With DFT-PBEsol, we obtain for HfCr5Ga2 in P-4m2, #115 (remark: without LO-TO splitting) a maximum zone-center phonon frequency (no LO-TO splitting) of 346 cm^-1.
With r2SCAN-L, we obtain for Ca2MgSe3 in Cc, #9 an average volume per atom of 31.6 Å³/atom.
With rVV10, we obtain for BiAsSe3 in R3m, #160 (remark: doubtful: the gap is so narrow that the bands may be inverted) a hole effective mass (harmonic mean over directions) of 0.267 m0.
Calculations on LiGeP in R3m with DFT (r2SCAN) yield a cell length a of 3.575 Å, a lattice constant c of 15.25 Å, a ρ of 3.263 g/cm3 and a mean distance to the closest neighbouring atom of 2.498 Å.
Calculations on beryllium telluride in P42/mnm, #136 (+2% [110] uniaxial strain, lateral dimensions fixed) with DFT (r2SCAN) yield a frequency of the lowest Γ-point optical mode (negative values denote imaginary frequencies) of 29.60 cm^-1, a ⟨ε_∞⟩ of 6.492 and a long-wavelength index of refraction (isotropic average) of 2.548. In the lab, unstrained BeTe (F-43m) shows an electronic permittivity of 6.9 and a refractive index of 2.65 (at 589 nm).
With PET-OMat-S (machine-learned potential), we obtain for YPd2Al3 in P6/mmm, #191 (biaxial ε_∥ = -1.5%, (10-10) plane) (remark: without LO-TO splitting) a maximum zone-center phonon frequency (no LO-TO splitting) of 446 cm^-1.
Calculations on SrPbBr4 in P4/mmm, #123 with MS1 yield an average volume per atom of 34.2 Å³/atom.
With hybrid DFT (HSE06), we obtain for CuMg2AlS4 in I-4, #82 a ρ of 2.690 g/cm3, a mean distance to the closest neighbouring atom of 2.321 Å, a cell length a of 5.492 Å, a lattice constant c of 10.94 Å and an average distance from the Mg site to its 4 nearest neighbors of 2.446 Å.
With HISS, we obtain for AgSr2LaSe4 in P2/m, #10 an incompressibility of 50 GPa.
With hybrid DFT (HSE06), we obtain for AlGe in P-1, #2 (remark: doubtful) a theoretical band gap of 0.30 eV.
Calculations on B4P3N in Imm2, #44 (biaxial ε_∥ = +2%, (010) plane) with evGW@r2SCAN yield a theoretical band gap of 1.15 eV.
Calculations on Mo2VC2 in R-3m, #166 with PET-OMat-S (machine-learned potential) yield a C44 of 94.09 GPa, a Hill-averaged Poisson ratio of 0.308, a longitudinal sound speed in the polycrystalline material of 7.219 km s⁻¹, a v_t (polycrystal) of 3.801 km s⁻¹ and a Debye temperature from elastic constants of 566.7 K.
Calculations on ZnV4GaC2 in P-6m2, #187 with PET-OMAD-S (machine-learned potential) yield a Voigt–Reuss–Hill shear modulus of 101.5 GPa, a VRH Young's modulus of 252.1 GPa, a C11 of 289.1 GPa, a C12 of 97.50 GPa, a C13 of 103.3 GPa and a C33 of 281.7 GPa.
Calculations on Al4P3N in P-43m with GFN1-xTB (tight binding) yield a v_t (polycrystal) of 3.964 km s⁻¹ and a Debye temperature from elastic constants of 491.7 K.
Calculations on Sc2PbSb in R-3m, #166 with DFT-PBEsol yield a formation energy per atom of -0.65 eV atom⁻¹.
With hybrid DFT (HSE06), we obtain for AlB2-type tantalum diboride in P6/mmm, #191 (+2.4% biaxial strain parallel to (10-10), zero out-of-plane strain) a theoretical band gap of 0.00 eV. In experiments on unstrained TaB2 (P6/mmm), the band gap is 0 eV (metallic, no gap).
With DFT (r2SCAN), we obtain for Sc5Ru in C2/m, #12 (remark: without LO-TO splitting) a maximum zone-center phonon frequency (no LO-TO splitting) of 269 cm^-1.
Calculations on ordered In0.25Al0.75P0.5As0.5 in Cmm2, #35 with hybrid DFT (HSE06) yield a ρ of 3.697 g/cm3, a mean distance to the closest neighbouring atom of 2.429 Å, a cell length a of 8.017 Å, a length of lattice vector b of 8.041 Å, a lattice constant c of 5.680 Å and an As–neighbour distance averaged over the 4 closest atoms of 2.488 Å.
With optB86b-vdW, we obtain for ordered YCo2Si0.5Ge0.5As in Amm2, #38 (remark: doubtful: it includes the strain energy of another functional's geometry) a formation energy referenced to the I4mm phases of YCo2SiAs and YCo2GeAs of -0.057 meV per atom.
Calculations on InGa6P7 in R3m (+2% biaxial strain in the (0001) plane) with DFT (r2SCAN) yield a theoretical E_g (direct) of 1.318 eV.
Calculations on Zr8Ni3Ge in P422, #89 with r2SCAN+rVV10 yield a formation energy per atom of -0.40 eV atom⁻¹.
Calculations on FrAgO2 in Cmcm, #63 with DFT (r2SCAN) (remark: doubtful) yield an effective mass of electrons of 1.59 m0.
Calculations on 2H-SiC in P63mc with hybrid DFT (HSE06) yield a theoretical E_g (direct) of 5.118 eV. Experimentally, SiC (3C, F-43m) has a smallest direct gap of 6.0 eV (298 K).
With DFT-PBEsol, we obtain for ZnPt5 in C2/m a formation energy per atom of -0.19 eV atom⁻¹.